Calculated properties

Crystal, Symmetry, Case, experiment, Functional, Result
Hg4ZnSe5, R3m, -, -, PET-OMat-S (machine-learned potential), heat of formation -0.3 eV atom⁻¹
Ti4C3N, No. 221, "point defect O_{i} (q = 0), 32-atom cell, from the pure elements", -, MACE-MPA-0 (machine-learned potential), ΔEf 1.4 eV
scheelite-type zirconium(IV) silicate, -, "point defect V_{O} (q = 0), 24-atom cell, from the pure elements", -, DFT-PBEsol, ΔEf 5.8 eV
zinc-blende CdS, F-43m, "(110) surface, 6.3 Å film", "CdS (P63mc): electron affinity 4.8 eV (single crystal, photoemission)", DFT (LDA), conduction band minimum below the vacuum level 4.6 eV